We ran MACE-MPA-0 (machine-learned potential) on VTaNbC3 [P3m1] and found that its C44 is 220.8 GPa, its Poisson's ratio (Hill) is 0.251, its polycrystalline longitudinal sound velocity is 7.778 km s⁻¹, its transverse sound velocity v_t of the polycrystalline aggregate is 4.485 km s⁻¹ and its Debye characteristic temperature from elastic data is 674.7 K.
We ran r2SCAN+rVV10 on BaSrZn2O2S2 [Amm2] (-1.5% biaxial strain in the (001) plane) and found that its hole effective mass m_h* harmonically averaged over directions is 0.685 m₀.
We ran r2SCAN+rVV10 on GaBAsSb [R3m] and found that its average DOS within approximately ±0.2 eV of the Fermi level is 0.357 states/eV per atom.
When AuZn (Pm-3m) at ambient pressure is measured, the melting point is 1017 K. When B2 AuZn [Pm-3m] (at 8 GPa) is calculated with GGA-PBEsol, the average DOS within approximately ±0.2 eV of the Fermi level is 0.226 states/eV per atom, the average electron speed at the Fermi level is 14.86 10⁵ m/s and the temperature of fusion (T_fus) is 1142 K.
When WCr3O8 [Pm] is calculated with optB88-vdW (remark: doubtful: the k-mesh, or the interpolation on it, may be too coarse), the net magnetic moment μ is 0.62 Bohr magnetons per atom.
We ran HSE06@PBE on Al6P3As2Sb [C2] (under +1.2% shear between [010] and [001]) and found that its computed minimum direct band gap is 1.779 eV.
We ran GGA-PBEsol on ScInN2 [P-6m2] (+2.4% uniaxial strain along [0001]) (remark: without LO-TO splitting) and found that its highest optical phonon frequency at Γ is 552 cm^-1.
Experiment gives unstrained MgO (NaCl type, Fm-3m) an electronic permittivity of 2.95 (infrared reflectivity oscillator fit). When sodalite-type magnesia (biaxial ε_∥ = -3%, (001) plane) is calculated with GGA-PBE, the lowest ω_opt(Γ) (< 0 if imaginary) is 170.0 cm^-1 and the ⟨ε_∞⟩ is 2.585.
When LiPdIn2 [Fm-3m] is calculated with GGA-PBEsol, the volume is 17.3 A^3/atom.
We ran GGA-PBE on a sheet of MoReS4 (+1.6% biaxial strain in its plane) and found that its average DOS within approximately ±0.2 eV of the Fermi level is 0.588 states/eV per atom, its strain energy E_s is 3.995 meV per atom and its mean in-plane 2D stress (positive = tensile) is 1.016 N/m.
We ran PBE+D3(BJ) on BiSb3Te6 [R3m] (under uniaxial strain of -1.2% in the [1-100] direction) and found that its unit-cell edge length a is 4.265 angstrom, its unit-cell parameter c is 60.23 angstrom, its crystal density is 6.983 g/cm3, its average nearest-neighbour interatomic distance is 3.039 angstrom, its shortest Sb nearest-neighbour distance is 2.998 angstrom and its longest Sb–X distance (X = first-shell neighbor) is 3.152 angstrom.
Experiment gives Ga0.75Al0.25N (alloy, P63mc) a band gap of 3.95 eV (film, 106 nm, 300 K, spectroscopic ellipsometry). We ran revTPSS on ordered Ga0.75Al0.25N [Pm] (biaxial ε_∥ = -1%, (001) plane) and found that its computed minimum direct band gap is 2.161 eV.
We ran PBE+D3(BJ) on In2Ga2AsSb3 [Imm2] (at 0.5 GPa) and found that its average DOS within approximately ±0.2 eV of the Fermi level is 0.482 states/eV per atom.
We ran GGA-PBEsol on LaIr2 [Fd-3m] (remark: without LO-TO splitting) and found that its highest optical phonon frequency at Γ is 202 cm^-1.
We ran GGA-PBEsol on Zn2HfSnO6 [R3] (at 4 GPa) and found that its volume is 11.1 A^3/atom.
When CaGa2As2 [R-3m] (under uniaxial strain of +1% in the [11-20] direction) is calculated with PET-OMAD-S (machine-learned potential), the strain energy E_s is 0.645 meV per atom and the uniaxial normal stress (compression negative) is 0.925 GPa.